Calculated properties

BaTe3 [No. 63]
functional: PBEsol
volume per atom: 38.3 Å3/atom

In4B2As3Sb3 [No. 156]
functional: r²SCAN
minimum optical phonon frequency ω_min at the Γ point (imaginary modes negative): 23.31 cm^-1

Y2Ni4SnSi3 [No. 38]
functional: PET-OMat-S (machine-learned potential)
volume per atom: 16.1 Å3/atom

calcite-type CdCO3, under an applied pressure of 6 GPa
functional: r²SCAN
volumetric strain: -5.243 %

Zr8Co2NiPd [P422]
functional: r²SCAN
volume per atom: 18.7 Å3/atom

Ti2ZnGe [No. 139]
functional: r²SCAN
density of states within about 0.2 eV of the Fermi energy: 0.620 states/eV per atom
average band velocity magnitude at E_F: 3.801 10⁵ m/s
free-carrier plasma energy averaged over all directions: 4.239 eV
in-plane Drude plasma frequency: 4.383 eV
c-axis Drude plasma frequency: 3.937 eV
bulk resistivity × MFP, directional mean: 11.79 10⁻¹⁶ Ω m²

Ba2CN2O [No. 166]
functional: r²SCAN
ΔH_f: -1.57 eV/atom

Li2SnGeS4 [Cm]
functional: HSE06
theoretical VBM–CBM gap: 2.68 eV

ordered GaP0.2As0.8 [No. 119], -0.8% isotropic strain within the (001) plane
functional: TM
remark: doubtful: the cell may not be fully relaxed
volume per atom: 21.8 Å3/atom

VGe2 [No. 70]
functional: MGGAC
density of states within about 0.2 eV of the Fermi energy: 0.597 states/eV per atom

CsNa2BiF6 [R3]
functional: PBEsol
elastic tensor component C33: 35.48 GPa
elastic tensor component C44: 12.09 GPa
Poisson's ratio (Hill): 0.309
longitudinal wave velocity of the polycrystalline aggregate: 3.044 km/s
isotropic aggregate V_S: 1.599 km/s
Debye temperature (elastic): 205.4 K

Ba2Zn2SiGe [No. 187]
functional: r²SCAN
theoretical VBM–CBM gap: 0.00 eV

SnSiC3 [No. 166]
functional: SCAN
remark: doubtful: it includes the strain energy of another functional's geometry
ΔH_f: 0.84 eV/atom

CaGa2O4 [Fd-3m]
functional: GFN1-xTB (tight binding)
G_VRH: 39.04 GPa
Young's modulus (Voigt–Reuss–Hill average): 105.0 GPa
elastic tensor component C11: 147.1 GPa
elastic tensor component C12: 96.07 GPa
elastic tensor component C44: 51.96 GPa
Poisson's ratio (Hill): 0.345

LiNbOsSn [F-43m]
functional: r²SCAN
conduction-band effective mass: 0.38 m_e

MgMoN2 [No. 194], under an applied pressure of 3 GPa
functional: PET-OMAD-S (machine-learned potential)
volume per atom: 9.5 Å3/atom
observed: MgMoN2 (P63/mmc) at ambient pressure: volume = 9.68 Å³/atom (298 K, diffraction)

CaPbHfZrO6 [No. 8]
functional: PBEsol
remark: doubtful: the cell and its end members may not have kept one structure
E_mix (ref. CaPbHf2O6 and CaPbZr2O6, both Imm2): 0.035 meV atom⁻¹

Ga2SiTe [I-42d], -1% uniaxial strain along [001]
functional: TPSSh
theoretical min. direct gap: 1.491 eV

Ba2Co2Zn [No. 166]
functional: SevenNet-0 (machine-learned potential)
remark: doubtful: it relaxed to a cell whose proportions differ from the given one's by over 8%
volume per atom: 34.0 Å3/atom

Mo2Pt3Ni [No. 187]
functional: HSE06
volume per atom: 14.4 Å3/atom

CaEuSn4 [P2/m]
functional: PBEsol+SOC
magnetization M: 1.15 μB/atom

Mg3V2O8 [Cmce], +1% biaxial strain in the (001) plane, other dimensions held
functional: DD-RSH-CAM
theoretical VBM–CBM gap: 6.93 eV
observed: unstrained Mg3V2O8 (Cmce): optical gap = 3.85 eV (fundamental absorption boundary, optical absorption)

hexagonal Ga2S3 [No. 169]
functional: GW (G0W0 from PBEsol)
theoretical VBM–CBM gap: 3.05 eV
observed: Ga2S3 (Cc): band gap = 3.4 eV

MgCdPt2In2 [No. 115], -1% isotropic strain within the (001) plane
functional: r²SCAN
volume per atom: 21.2 Å3/atom